compound  space group  case  expt.  theory  result
Ba2P2S6  P21/c  -  band gap = 4.3 eV (powder, 295 K, UV-vis diffuse reflectance)  r2SCAN+rVV10  calculated least direct gap 3.55 eV
CuFeSe2  P-42m  -  -  r2SCAN meta-GGA  calculated least direct gap 0.68 eV
BiCl6Y  C2  -  -  r2SCAN+rVV10  calculated least direct gap 4.50 eV; calculated band gap with spin-orbit coupling 3.30 eV
CuPt2S4  P2/m  -  -  r2SCAN meta-GGA  calculated least direct gap 0.72 eV; calculated band gap with spin-orbit coupling 0.33 eV
ZrTe0.75Se2.25  P21/m  random alloy  -  HSE06 hybrid DFT  calculated least direct gap 1.05 eV
Ag2CdSSiTe3  Cm  -  -  r2SCAN+rVV10  calculated least direct gap 0.82 eV; calculated band gap with spin-orbit coupling 0.68 eV
Cu2Fe2O5S2Sr3  I4/mmm  -  -  r2SCAN meta-GGA  calculated least direct gap 0.88 eV
AuLaO3  Pbcm  -  -  r2SCAN meta-GGA  calculated least direct gap 2.25 eV; calculated band gap with spin-orbit coupling 2.20 eV
I4LiV  P-1  -  -  r2SCAN+U+rVV10  calculated least direct gap 0.89 eV; calculated band gap with spin-orbit coupling 0.37 eV
Ba2CrNbO6  P63/mmc  -  -  r2SCAN+U  calculated least direct gap 2.21 eV
Cd2P4SiSn  I-4  -  -  r2SCAN meta-GGA  calculated least direct gap 1.58 eV; calculated band gap with spin-orbit coupling 1.57 eV
BiO4Ta  P-1  -  band gap = 3.06 eV (powder, UV-vis diffuse reflectance)  r2SCAN meta-GGA  calculated least direct gap 3.39 eV; calculated band gap with spin-orbit coupling 3.05 eV
SrY2S4  Pnma  -  band gap = 3.1 eV (orthorhombic)  r2SCAN meta-GGA  calculated least direct gap 2.23 eV
Ge0.629Pb0.371Te  R3m  random solid solution  -  HSE06 hybrid DFT  calculated least direct gap 1.21 eV; calculated gap bowing -0.33 eV
Co3O8V2  Cmc21  -  -  r2SCAN+U  calculated least direct gap 2.51 eV
SrMgO2  Pnma  -  -  r2SCAN meta-GGA  calculated least direct gap 4.38 eV